Formula & Symmetry & System & Functional & Remark & Result & observed \\
\hline
Au2PdPt12 & C2/m, no. 12 & - & EAM (force field) & - & incompressibility 245 GPa & - \\
Si2CGe & R3m & (11-20) surface, 5.3 Å film & PBE & - & mean nearest-neighbor separation 2.011 Å; slab thickness d between the centres of the outermost atoms 4.565 Å; min. internuclear distance 1.809 Å & - \\
ordered ZnS0.5Se0.25Te0.25 & Pmm2, no. 25 & under -3% of biaxial strain in the (010) plane ({100} on the underlying tetragonal axes) & PBE+D3 & - & calculated widest gap in the density of states around E_F 1.108 eV; calculated ε(lowest unoccupied) − ε(highest occupied) 1.108 eV & - \\
monoclinic ClKO3 & P21/m, no. 11 & - & r2SCAN & - & lattice parameter a 4.636 Å; b lattice parameter 5.561 Å; cell parameter along the c axis 6.875 Å; mass density 2.413 g/cm^3; mean nearest-neighbor separation 1.748 Å; β angle of the conventional unit cell 107.8 ° & a = 4.657, b = 5.591, c = 7.099 Å (single crystal, single-crystal X-ray diffraction, on the paper's own axes), density = 2.32 g/cm³ (monoclinic) \\
GaN (gallium nitride) & - & neutral copper in an interstitial position, 36-atom cell, Ga-rich & r²SCAN+D3(BJ) & doubtful: it includes the strain energy of another functional's geometry & defect formation energy 6.18 eV & - \\
PbS3Sn & R3m, no. 160 & indium at the lead position, under +0.8% of biaxial strain in the (0001) plane (on the ordered crystal's own axes), 25% In & rev-vdW-DF2 & - & near-Fermi-level density of states (DOS, window half-width ≈ 0.4 eV) 0.243 states/eV per atom & - \\
S2SnZn & R3m, no. 160 & atomically thin sheet, 2 layers & rev-vdW-DF2 & doubtful & conduction band minimum below the vacuum level 4.51 eV & - \\
AlAs3Ga3In2P3 & Cm, no. 8 & - & GFN1-xTB (tight binding) & - & transverse acoustic velocity v_T in polycrystalline form 2.537 km s⁻¹; Θ_D (elastic) 294.5 K & - \\
ordered CuIn0.5Al0.5O2 (10-10) & P-3m1, no. 164 & 5.3 Å film & LDA & - & valence band maximum below the vacuum level 5.41 eV & - \\
AsGe5P5Si & Cm, no. 8 & atomically thin sheet, 1 layer & r²SCAN+D3(BJ) & doubtful & conduction band minimum below the vacuum level 4.02 eV & - \\
YB2 (yttrium diboride) & - & (11-20)-oriented film, about 10 Å thick & WC & - & vacuum work function 3.01 eV & - \\
CdSnP2 (cadmium tin phosphide) & R3m, no. 160 & indium at the tin position, 1 in 7 & PBE & - & substitutional energy -0.25 eV & - \\